First-principles data

When W2AuAl5 (P4/mmm, No. 123) (+0.5% biaxial strain in the (001) plane) is calculated with PET-MAD-S 1.6 (machine-learned potential), the strain energy Es is 1.035 meV atom⁻¹ and the mean in-plane stress (negative in compression) is 2.095 GPa.
When ordered W0.5Mo0.5S2 (P-6m2, No. 187) (+2% biaxial strain in the (0001) plane, other dimensions held) is calculated with GFN1-xTB (tight binding) (remark: doubtful: it relaxed to a cell whose proportions differ from the given one's by over 8%), the calculated bandgap is 0.55 eV. Measurements on unstrained W0.5Mo0.5S2 (alloy, P63/mmc) find a band gap of 1.4 eV (photoluminescence at ambient conditions).
We ran optB88-vdW on InSb-I and found that its cell volume per atom is 36.8 Å³ per atom. Experimentally, InSb (F-43m) has a volume of 33.98 Å³/atom (diffraction).
When Ba2GaTaO6 (P4/mmm, No. 123) is calculated with DFT-r2SCAN (remark: doubtful: it includes the strain energy of another functional's geometry), the ΔHf is -2.97 eV/atom.
When GaIn2BN4 (Pmm2, No. 25) is calculated with rev-vdW-DF2, the ΔHf is 0.24 eV/atom.
We ran DFT-PBEsol on Ca2CoO2Cl2 (I4/mmm) and found that its spin polarization near EF is -78.40 % and its highest spin moment of any atom is 1.892 μ_B.
We ran DFT-PBE on K2PdCl4 (P4/mmm, No. 123) and found that its ρ_calc is 2.510 g/cm³, its mean distance to the closest neighbouring atom is 2.605 Å, its cell length a is 7.158 Å and its average of the 8 shortest interatomic distances from the K site is 3.300 Å. Measurements on it find a density of 2.67 g/cm³ (298 K) and a = 7.026, c = 4.08 Å (diffraction).
When MoFeAl6 (C2/m, No. 12) (+2.4% biaxial strain in the (100) plane, other dimensions held) is calculated with EAM (force field) (remark: doubtful: it relaxed to a cell whose proportions differ from the given one's by over 8%), the strain energy Es is 10.67 meV atom⁻¹ and the mean in-plane stress (negative in compression) is 4.098 GPa.
We ran SevenNet-0 (machine-learned potential) on ordered Hg0.25Cd0.75S0.5Se0.5 (P3m1, No. 156) and found that its c44 is 11.54 GPa, its Hill-averaged Poisson ratio is 0.368, its longitudinal sound speed in the polycrystalline material is 3.398 km s⁻¹, its aggregate shear-wave velocity VS is 1.551 km s⁻¹ and its θD from elastic constants is 170.8 K.
When a 2D form of GeSe (-1% biaxial strain in its plane) is calculated with PW91, the strain energy Es is 1.466 meV atom⁻¹ and the average in-plane stress (tensile positive) is -0.586 N/m.
When cubic As2O3 is calculated with DFT (LDA) (remark: doubtful), the harmonic average of the effective mass of holes over crystal directions is 2.800 m₀.
We ran MS2 on Ag3In4 (Amm2, No. 38) (remark: doubtful: it includes the strain energy of another functional's geometry) and found that its ΔHf is -0.01 eV/atom.
When BaSb2O6 (P-31m, No. 162) (-2.4% biaxial strain in the (11-20) plane) is calculated with DFT-PBEsol, the strain energy Es is 8.701 meV atom⁻¹ and the mean in-plane stress (negative in compression) is -3.494 GPa.
When SiZrO4 (I-4m2, No. 119) (-2.4% biaxial strain in the (001) plane) is calculated with rigid-ion Morse (force field) (remark: doubtful: it relaxed to a cell whose proportions differ from the given one's by over 8%), the cell volume per atom is 11.5 Å³ per atom. When unstrained SiZrO4 (I41/amd) is measured, the volume is 10.93 Å³/atom (diffraction).
When GaAlNP (Cm, No. 8) (-2% biaxial strain in the (010) plane) is calculated with DFT-PBE, the calculated bandgap is 0.38 eV.
When RuCoSi4 (P4/mmm, No. 123) is calculated with DFT-PBE, the cell volume per atom is 13.9 Å³ per atom.
When stishovite (SiO2) (P42/mnm, No. 136) is calculated with DFT-r2SCAN (remark: doubtful: it includes the strain energy of another functional's geometry), the energy difference ΔE with respect to the P1 phase is 89.27 meV atom⁻¹.
We ran DFT-PBE on Ba4SbNbS8 (C2/m, No. 12) (+2.4% uniaxial strain along [010]) (remark: doubtful: the k-mesh, or the interpolation on it, may be too coarse) and found that its mean distance to the closest neighbouring atom is 2.686 Å, its smallest first-neighbour distance of barium is 3.000 Å and its distance from barium to the furthest atom in its first coordination sphere is 3.773 Å.
When MgLaAlO4 (I4mm, No. 107) is calculated with mBJ, the calculated bandgap is 3.69 eV.
We ran r²SCAN+D3(BJ) on Sn2Pt2S7Se (Cm) (+1.5% uniaxial strain along [100]) and found that its distance from platinum to the furthest atom in its first coordination sphere is 2.494 Å and its mean lateral strain ε_lat is -0.312 %.
When AuO2 (Fd-3m, No. 227) is calculated with MACE-MPA-0 (machine-learned potential), the bulk modulus is 99 GPa.
We ran DFT-r2SCAN on α-LiAlO2 (R-3m, No. 166) (+2.4% biaxial strain in the (0001) plane) and found that its ε∞ (isotropic average) is 2.951.
We ran rigid-ion Morse (force field) on ordered Mg0.5Zn0.5SnO3 (Pm, No. 6) (+0.5% uniaxial strain along [010]) and found that its cell volume per atom is 11.7 Å³ per atom.
We ran PET-OMat-S (machine-learned potential) on AlAg3 (Pm-3m) and found that its cell volume per atom is 17.1 Å³ per atom.